Calculated properties

Q: What does PBE give for GaIn3P4 in P-43m (-1% uniaxial strain along [110])?
A: The lowest optical phonon frequency at Γ (imaginary shown as negative) is 64.88 cm^-1.

Task: estimate the PBE+D3(BJ) result for 4H-tin(IV) sulfide (+0.8% biaxial strain in the (0001) plane).
Answer: lowest optical phonon frequency at Γ (imaginary shown as negative) 29.50 cm^-1 and ε_∞ (isotropic average) 8.035
Experimentally, unstrained SnS2 (P-3m1) has an electronic permittivity of 7.6 (in the basal plane).

Task: estimate the GFN1-xTB (tight binding) result for SnGe in Pmma (+2.25% shear strain between [100] and [010]).
Answer: lowest optical phonon frequency at Γ (imaginary shown as negative) 23.13 cm^-1

Q: What does PET-MAD-S 1.6+D3(BJ) (machine-learned potential) give for In2PAs in P-4m2 (+2.4% biaxial strain in the (001) plane, other dimensions held)?
A: The lowest optical phonon frequency at Γ (imaginary shown as negative) is 65.22 cm^-1.

Task: estimate the EAM (force field) result for C15 TiCo2 in Fd-3m.
Answer: lowest optical phonon frequency at Γ (imaginary shown as negative) 64.55 cm^-1

Task: estimate the PBEsol result for GaInN2 in P-4m2.
Answer: lowest optical phonon frequency at Γ (imaginary shown as negative) 145.5 cm^-1

Task: estimate the PBE result for SnHfO4 in Cmmm (+4.5% shear strain between [010] and [001]).
Answer: lowest optical phonon frequency at Γ (imaginary shown as negative) 114.5 cm^-1

Q: What does LDA give for tungstenite (tungsten disulphide) in P6_3/mmc?
A: The lowest optical phonon frequency at Γ (imaginary shown as negative) is 28.69 cm^-1.

Q: What does PET-OMAD-S (machine-learned potential) give for SnSi5 in Imm2 (-1% biaxial strain in the (001) plane)?
A: The lowest optical phonon frequency at Γ (imaginary shown as negative) is 78.91 cm^-1.

Task: estimate the PET-OMat-S (machine-learned potential) result for Sr2GaVN4 in P4mm.
Answer: lowest optical phonon frequency at Γ (imaginary shown as negative) -217.6 cm^-1

Task: estimate the PET-MAD-S 1.6 (machine-learned potential) result for AlGa3Bi4 in P-43m.
Answer: lowest optical phonon frequency at Γ (imaginary shown as negative) 41.35 cm^-1

Task: estimate the SevenNet-0 (machine-learned potential) result for Ga5P4As in I-4m2.
Answer: lowest optical phonon frequency at Γ (imaginary shown as negative) 59.76 cm^-1

Q: What does MACE-MPA-0 (machine-learned potential) give for PtZrSi in Pnma (+5.4% shear strain between [001] and [010])?
A: The lowest optical phonon frequency at Γ (imaginary shown as negative) is 81.00 cm^-1.

Task: estimate the PBE result for Y4As2Te3 in P-6m2.
Answer: lowest optical phonon frequency at Γ (imaginary shown as negative) -28.96 cm^-1

Task: estimate the r²SCAN result for GeSiO4 in Cmmm (+1.5% shear strain between [001] and [010]).
Answer: lowest optical phonon frequency at Γ (imaginary shown as negative) 194.9 cm^-1, ε_∞ (isotropic average) 3.609 and direction-averaged n(0) 1.900

Q: What does SevenNet-l3i5 (machine-learned potential) give for Sn2AgAsBr2 in P-6m2?
A: The lowest optical phonon frequency at Γ (imaginary shown as negative) is -40.96 cm^-1.

Q: What does LDA give for chromium diselenide (CrSe2) in P6_3/mmc (-1% biaxial strain in the (0001) plane)?
A: The lowest optical phonon frequency at Γ (imaginary shown as negative) is 27.27 cm^-1.

Q: What does SevenNet-l3i5 (machine-learned potential) give for TiZr2N2O in I4/mmm?
A: The lowest optical phonon frequency at Γ (imaginary shown as negative) is 109.0 cm^-1.

Q: What does GFN1-xTB (tight binding) give for hcp iridium (-1% biaxial strain in the (0001) plane)?
A: The lowest optical phonon frequency at Γ (imaginary shown as negative) is 65.69 cm^-1.

Task: estimate the PBE result for alpha-zirconium (+1.12% shear strain between [0001] and [1-100]).
Answer: lowest optical phonon frequency at Γ (imaginary shown as negative) 76.45 cm^-1

Task: estimate the PET-OMat-S (machine-learned potential) result for Ti2V2Si3Sn in Pm.
Answer: lowest optical phonon frequency at Γ (imaginary shown as negative) 112.4 cm^-1

Q: What does PET-OMat-S (machine-learned potential) give for CaF2-type cobalt disilicide?
A: The lowest optical phonon frequency at Γ (imaginary shown as negative) is 319.7 cm^-1.

Q: What does PBEsol give for AlGaPAs in P3m1?
A: The lowest optical phonon frequency at Γ (imaginary shown as negative) is 50.21 cm^-1.

Task: estimate the PBE result for Li2TaPO6 in R3.
Answer: lowest optical phonon frequency at Γ (imaginary shown as negative) 172.4 cm^-1